Within HSE06+D3, UN [Fm-3m] is found to have a unit cell dimension a of 4.861 Å. As measured, UN (Fm-3m) has a = 4.89 Å (rocksalt, 300 K).
Within PBEsol with its own U and V, orthorhombic FeLa4Sb2S10 [Pbcm] (at the HSE06 geometry) is found to have a spin contribution to the Fe magnetic moment of 3.40 μB.
Within HSE, orthorhombic MgB4 [Pnma] is found to have an average volume per atom of 8.8 Å^3/atom. In the lab, it shows a volume of 9.04 Å³/atom (diffraction).
Within optB88-vdW, Fe2CoGa [F-43m] is found to have a net spin moment of 1.28 Bohr magnetons per atom. Measurements on Fe2CoGa (L2_1, Fm-3m) find a saturation moment per atom of 1.27 μB.
Within B3LYP, scacchite (MnCl2) [R-3m] (remark: it relaxed far from the starting structure) is found to have a formation energy of -1.65 eV/atom. As measured, MnCl2 (R-3m) has a formation enthalpy of -1.663 eV/atom (298 K, quoted from the National Bureau of Standards tables).
beta-PbF2 was studied in r²SCANh, where its c33 equals 115 GPa, its c44 equals 23.9 GPa and its c66 equals 23.9 GPa. Experimentally, it has a C44 of 24.52 GPa (cubic, single crystal).
Within B3LYP, orthorhombic NaNO2 [Imm2] (remark: without LO-TO splitting) is found to have a highest Γ-point phonon frequency of 1386 cm^-1. In experiments on NaNO2 (Imm2), the highest zone-centre phonon is 1327 cm⁻¹ (powder, Raman).
Within HSE06+D3, antifluorite Li2O is found to have a c33 of 242 GPa, a c44 of 77.8 GPa and a c66 of 77.8 GPa. As measured, Li2O (Fm-3m) has a C44 of 59 GPa (300 K, inelastic neutron scattering).
geikielite (TiMgO3) was studied in LAK, where its formation energy equals -3.26 eV/atom. When it is measured, the formation enthalpy is -1573.6 kJ/mol.
Within RPBE, scheelite-type BaMoO4 [I41/a] (remark: without LO-TO splitting) is found to have a highest Γ-point phonon frequency of 864 cm^-1. In the lab, it shows a highest zone-centre phonon of 892 cm⁻¹ (spontaneous Raman).
tetragonal Mn2BaSb2 [I4/mmm] was studied in vdW-DF2, where its unit cell dimension a equals 4.486 Å and its unit cell dimension c equals 14.804 Å. When it is measured, a = 4.397, c = 14.33 Å (tetragonal ThCr2Si2-type, single crystal, 300 K, single-crystal XRD).
Within rev-vdW-DF2, SiB6 [Pm-3m] is found to have an average volume per atom of 10.1 Å^3/atom. When it is measured, the volume is 10.06 Å³/atom (diffraction).
trigonal MnBr2 [P-3m1] was studied in RPBE, where its formation energy equals -0.87 eV/atom. As measured, it has a formation enthalpy of -92 kcal/mol (298 K, from Mn(s) and liquid Br2, evaluated from literature data).
Within revPBE+D3, CsCl-type PdSc is found to have a unit cell dimension a of 3.246 Å. Experiment gives PdSc (Pm-3m) a = 3.283 Å (experimental lattice constant quoted from earlier work).
perovskite MnRbF3 [Pm-3m] was studied in PBEsol+U (remark: on the crystal relaxed again in that, with a U of 3.9 eV on Mn), where its static εr equals 9.3. Experiment gives it a static permittivity of 7.1 (single crystal, infrared reflectivity at room temperature).
Within HSE, K2B4O7 [P-1] is found to have a formation energy of -2.49 eV/atom. When K2B4O7 (phase not stated) is measured, the formation enthalpy is -796.9 kcal/mol (polycrystal, 298 K, solution calorimetry).
Within HSE06+D3, rock-salt KBr [Fm-3m] is found to have a zone-centre transverse optical phonon frequency of 127 cm^-1. Experiment gives it a zone-centre TO phonon of 113 cm⁻¹ (infrared reflectivity oscillator fit).
Within RPBE, half-Heusler ZrCoSb [F-43m] is found to have an average volume per atom of 19.3 Å^3/atom.
orthorhombic WTe2 was studied in r²SCAN, where its unit cell dimension a equals 3.512 Å, its b-axis length equals 6.304 Å and its unit cell dimension c equals 15.097 Å. As measured, it has a = 3.496, b = 6.282, c = 14.073 Å (orthorhombic Td, earlier experimental lattice parameter, on the paper's own axes).
Within vdW-DF3-opt2, zinc-blende GaSb is found to have a formation energy of -0.13 eV/atom. In the lab, it shows a formation enthalpy of -44 kJ/mol (zincblende, 298 K).
Within LAK, cubic V [Im-3m] (remark: in its own antiferromagnetic order) is found to have a net spin moment of 0.00 Bohr magnetons per atom.
rock-salt LaN [Fm-3m] was studied in MACE-MPA-0 (a learned potential that was trained on PBE), at its own relaxed structure and not DFT's, where its formation energy equals -1.33 eV/atom. Experiment gives it a formation enthalpy of -301.5 kJ/mol (298 K).
orthorhombic Li2GeO3 [Cmc2_1] was studied in r²SCAN+D4 (remark: without LO-TO splitting), where its highest Γ-point phonon frequency equals 814 cm^-1.
cubic Na [Im-3m] was studied in GGA-PBE, where its compression modulus equals 8 GPa. In the lab, Na (Im-3m) shows a bulk modulus of 6.8 GPa (300 K).